DFT results

Within RS-DDH, Zn3Se2Te in P6_3mc is found to have a calculated widest gap near the Fermi level of 1.342 eV and a calculated gap between filled and empty levels of 1.342 eV.
Within HSE, neutral Se(Si) in Ba2SiSe5 in Cm (32-atom host supercell) (remark: doubtful: the cell, or its vacuum, may be too small for this result) is found to have a calculated widest gap near the Fermi level of 0.233 eV and a calculated gap between filled and empty levels of 0.233 eV.
As(N) (site 1 of 3) in N5S5Cl in C2/c (1 of 20 replaced) was studied in TASK, where its calculated widest gap near the Fermi level equals 1.645 eV and its calculated gap between filled and empty levels equals 1.645 eV.
Within HSE, Sb substituting for Bi in CsLiTlBi in R3m (1 in 8) is found to have a calculated widest gap near the Fermi level of 0.706 eV and a calculated gap between filled and empty levels of 0.706 eV.
Ge(Hg) in β-HgS in F-43m (1 of 16 replaced) was studied in GGA-PBEsol, where its calculated widest gap near the Fermi level equals 0.358 eV and its calculated gap between filled and empty levels equals 0.358 eV. Experiment gives HgS (F-43m) an optical gap of 0.54 eV (film, absorption edge from transmission and reflection).
Sb(Bi) (6-fold site) in triclinic BiNbO4 (1 of 4 replaced) was studied in HSE, where its calculated widest gap near the Fermi level equals 3.767 eV and its calculated gap between filled and empty levels equals 3.767 eV. In the lab, BiNbO4 (P-1) shows an optical gap of 3.36 eV (at an unstated temperature, by diffuse reflectance, on a polycrystal).
Within evGW@r2SCAN, neutral Sn(Si) (4-fold site) in Sn3GeSi2N8 in R3m (28-atom host supercell) is found to have a calculated widest gap near the Fermi level of 2.472 eV and a calculated gap between filled and empty levels of 2.472 eV.
Within r2SCAN0, Ga7AlP6As2 in Cmm2 is found to have a calculated widest gap near the Fermi level of 2.878 eV and a calculated gap between filled and empty levels of 2.878 eV.
Within WC, HgZn5Se2Te4 in P3 is found to have a calculated widest gap near the Fermi level of 0.548 eV and a calculated gap between filled and empty levels of 0.548 eV.
Mg2Zn6S7Se in Pm was studied in HSE, where its calculated widest gap near the Fermi level equals 3.292 eV and its calculated gap between filled and empty levels equals 3.292 eV.
Sn substituting for Si (site 3 of 6) in GeSi3 in P3m1 (1 in 24) was studied in TPSSh, where its calculated widest gap near the Fermi level equals 0.831 eV and its calculated gap between filled and empty levels equals 0.831 eV.
Neutral Al(Ga) in GaAl2N3 in P4/nmm (48-atom host supercell) was studied in r2SCANh, where its calculated widest gap near the Fermi level equals 3.832 eV and its calculated gap between filled and empty levels equals 3.832 eV. Experiment gives GaAl2N3 (alloy, P63mc) a band gap of 4.87 eV (film, optical transmittance and reflectance).
Neutral Mg(Zn) (site 1 of 2) in MgCdZn4O6 in P3 (36-atom host supercell) was studied in HSE, where its calculated widest gap near the Fermi level equals 2.717 eV and its calculated gap between filled and empty levels equals 2.717 eV.
Within HSE, neutral Va(Pb) (next to 6 Se) in Pb2Sn8Se5Te5 in P1 (40-atom host supercell) is found to have a calculated widest gap near the Fermi level of 0.365 eV and a calculated gap between filled and empty levels of 0.000 eV.
Within HSE, TlIn4I5 in Immm is found to have a calculated widest gap near the Fermi level of 1.853 eV and a calculated gap between filled and empty levels of 1.853 eV.
Ga2Te5 in I4/m was studied in WC, where its calculated widest gap near the Fermi level equals 0.971 eV and its calculated gap between filled and empty levels equals 0.971 eV. In the lab, Ga2Te5 (I4/m) shows a smallest direct gap of 1.36 eV (film, optical absorption corrected for scattering).
Within GW (G0W0 from r2SCAN), NiGaAlO4 in Imma (remark: not the ground state) is found to have a calculated widest gap near the Fermi level of 3.812 eV and a calculated gap between filled and empty levels of 3.812 eV.
AlAs in P4_2/mnm was studied in HSE, where its calculated widest gap near the Fermi level equals 2.075 eV and its calculated gap between filled and empty levels equals 2.075 eV. Experiment gives AlAs (F-43m) a band gap of 2.17 eV (298 K).
Neutral Va(Te) (site 1 of 4) in W2MoSe2Te4 in P3m1 (36-atom host supercell) was studied in HSE, where its calculated widest gap near the Fermi level equals 0.572 eV and its calculated gap between filled and empty levels equals 0.572 eV.
S substituting for Te in BeCu2SnTe4 in I-4 (1 in 16) was studied in evGW0@r2SCAN, where its calculated widest gap near the Fermi level equals 0.480 eV and its calculated gap between filled and empty levels equals 0.480 eV.
Within AM05, Cr(Mg) in MgO in Fm-3m (1 of 27 replaced) is found to have a calculated widest gap near the Fermi level of 2.274 eV and a calculated gap between filled and empty levels of 0.255 eV. Measurements on undoped MgO (Fm-3m) find a band gap of 7.8 eV.
Mg2Cd3Se2Te3 in Imm2 was studied in r²SCAN, where its calculated widest gap near the Fermi level equals 1.547 eV and its calculated gap between filled and empty levels equals 1.547 eV.
Within r2SCAN+D3(BJ), Sc2GaAl2N5 in R3m is found to have a calculated widest gap near the Fermi level of 1.477 eV and a calculated gap between filled and empty levels of 1.477 eV.
Within DD-r2SCANH, neutral Va(Te) (site 6 of 10) in MgCdZn8Te10 in P1 (40-atom host supercell) is found to have a calculated widest gap near the Fermi level of 2.218 eV and a calculated gap between filled and empty levels of 2.218 eV.
Bi substituting for Sr in RaSrBr4 in R-3m (1 in 4) was studied in HSE (remark: doubtful: the run may have ended in a false, metastable or unconverged electronic or spin state), where its calculated widest gap near the Fermi level equals 2.653 eV and its calculated gap between filled and empty levels equals 0.387 eV.
Within HSE, Pd(Ca) in α-CaF2 (1 of 8 replaced) (remark: doubtful) is found to have a calculated widest gap near the Fermi level of 3.859 eV. As measured, undoped CaF2 (fluorite, Fm-3m) has a band gap of 12.2 eV (low temperature).
TlGe3SbTe5 in Cm was studied in LC-ωPBE, where its calculated widest gap near the Fermi level equals 4.138 eV and its calculated gap between filled and empty levels equals 4.138 eV.
A neutral V-on-Te antisite in Cu3VSe2Te2 in Cmm2 (32-atom cell) was studied in r2SCAN50 (remark: doubtful: the cells may be in different spin or electronic states, so their differences needn't come from the stated change), where its calculated widest gap near the Fermi level equals 1.673 eV and its calculated gap between filled and empty levels equals 1.673 eV.
Al2AsSb in P3m1 was studied in RS-DDH, where its calculated widest gap near the Fermi level equals 1.129 eV and its calculated gap between filled and empty levels equals 1.129 eV.
Ru2As3P in Pm was studied in HSE (remark: doubtful: the k-points may have missed a band edge, or a crossing of bands), where its calculated widest gap near the Fermi level equals 0.915 eV and its calculated gap between filled and empty levels equals 0.915 eV.
Within r2SCANh, CdSe in Pmmn is found to have a calculated widest gap near the Fermi level of 1.664 eV and a calculated gap between filled and empty levels of 1.664 eV. When CdSe (P63mc) is measured, the band gap is 1.74 eV (300 K).
Cd4Zn4S3Se5 in P3m1 was studied in B3LYP, where its calculated widest gap near the Fermi level equals 2.028 eV and its calculated gap between filled and empty levels equals 2.028 eV.